{"formula": "NaSc2BiO6", "sg": "R3", "case": "Ca substituting for Na, 1 in 4", "xc": "DFT (r2SCAN)", "maximum site-projected spin moment [μ_B]": 0.055}
{"formula": "K5AuBi2", "sg": "R-3m", "case": "point defect Au_Bi×, 32 atoms per supercell", "xc": "MS2", "maximum site-projected spin moment [μ_B]": 0.005}
{"formula": "GeCu2O4", "sg": "C2/c", "xc": "DFT-PBEsol", "maximum site-projected spin moment [μ_B]": 0.550, "measured": "GeCu2O4 (I41/amd): ordered moment = 0.89 μB (for Cu, 2 K, neutron powder diffraction)"}
{"formula": "YCoF5", "sg": "C2/c", "xc": "r²SCAN+rVV10", "maximum site-projected spin moment [μ_B]": 2.681}
{"formula": "Ge9Si5", "sg": "Cm", "case": "neutral Si vacancy (site 4 of 5), 42-atom cell", "xc": "DFT (LDA)", "maximum site-projected spin moment [μ_B]": 0.000}
{"formula": "SrBeF4", "sg": "P21/c", "case": "Ga substituting for Be, 1 in 8", "xc": "DFT (r2SCAN)", "remark": "doubtful: two programs disagree under PBEsol", "maximum site-projected spin moment [μ_B]": 0.165}
{"formula": "SrMn2F6 (010)", "sg": "C2/m", "case": "thickness t = 6.1 Å", "xc": "HSEsol", "remark": "not the ground state", "maximum site-projected spin moment [μ_B]": 4.457}
{"formula": "AlNbO4", "sg": "F-43m", "case": "F substituting for O, 1 in 16", "xc": "hybrid DFT (HSE06)", "remark": "doubtful: differences from other cells or methods may come from unequal k-meshes, smearings or other settings", "maximum site-projected spin moment [μ_B]": 0.754}
{"formula": "Mn2CoAl", "sg": "F-43m", "xc": "MS1", "maximum site-projected spin moment [μ_B]": 3.559}
{"formula": "FeCoNi", "case": "(001)-oriented film, ca. 11 Å thick, in the ordered crystal's own setting, outermost Fe sites occupied by Cu", "xc": "HISS", "maximum site-projected spin moment [μ_B]": 3.256}
{"formula": "LiPrO2 (001)", "sg": "P2_1/c", "case": "thickness t = 5.5 Å", "xc": "DFT-PBEsol", "maximum site-projected spin moment [μ_B]": 1.768}
{"formula": "CrSbSe", "sg": "P2_13", "xc": "DFT-PBEsol", "maximum site-projected spin moment [μ_B]": 2.891}
{"formula": "Ba3HfFe2O9", "sg": "P-3m1", "xc": "SOGGA11-X", "maximum site-projected spin moment [μ_B]": 3.966}
{"formula": "SmOBr", "sg": "P4/nmm", "xc": "DFT (r2SCAN)", "maximum site-projected spin moment [μ_B]": 4.932}
{"formula": "La2CoCuO6 (11-20)", "sg": "R-3", "case": "thickness t = 8.2 Å", "xc": "DFT (r2SCAN)", "remark": "doubtful", "maximum site-projected spin moment [μ_B]": 2.200}
{"formula": "calcium iodide (CaI2)", "sg": "R-3m", "case": "point defect S_I, 1 out of 24", "xc": "DFT (r2SCAN)", "remark": "doubtful: differences from other cells or methods may come from unequal k-meshes, smearings or other settings", "maximum site-projected spin moment [μ_B]": 0.679}
{"formula": "MnAu2Ag (100)", "sg": "I-4m2", "case": "thickness t = 8.0 Å", "xc": "hybrid DFT (HSE06)", "maximum site-projected spin moment [μ_B]": 4.665}
{"formula": "PbBi3Fe3TiO12", "sg": "P1", "xc": "r²SCAN+rVV10", "remark": "not the ground state", "maximum site-projected spin moment [μ_B]": 3.854}
{"formula": "VNbO4", "sg": "I41/a", "case": "(001) surface, 12.6 Å film", "xc": "PBEsol+U", "remark": "doubtful", "maximum site-projected spin moment [μ_B]": 1.866}
{"formula": "NaTl2AlF6", "sg": "Fm-3m", "case": "point defect V_Al×, 40 atoms per supercell", "xc": "hybrid DFT (HSE06)", "remark": "doubtful: the result may have an error that comes from the set-up or the analysis", "maximum site-projected spin moment [μ_B]": 0.245}
{"formula": "RbLiTe", "sg": "P4/nmm", "case": "point defect H_i×, 48 atoms per supercell", "xc": "PBEsol+SOC", "remark": "doubtful: differences from other cells or methods may come from unequal k-meshes, smearings or other settings", "maximum site-projected spin moment [μ_B]": 0.207}
{"formula": "BaCo2F6", "sg": "P-31m", "xc": "AM05", "maximum site-projected spin moment [μ_B]": 2.661}
{"formula": "Gd2OS2 (010)", "sg": "P2_1/c", "case": "thickness t = 10.4 Å", "xc": "HISS", "maximum site-projected spin moment [μ_B]": 6.935}
{"formula": "Mg2MnIBr5", "sg": "Cm", "xc": "DFT (LDA)", "maximum site-projected spin moment [μ_B]": 4.249}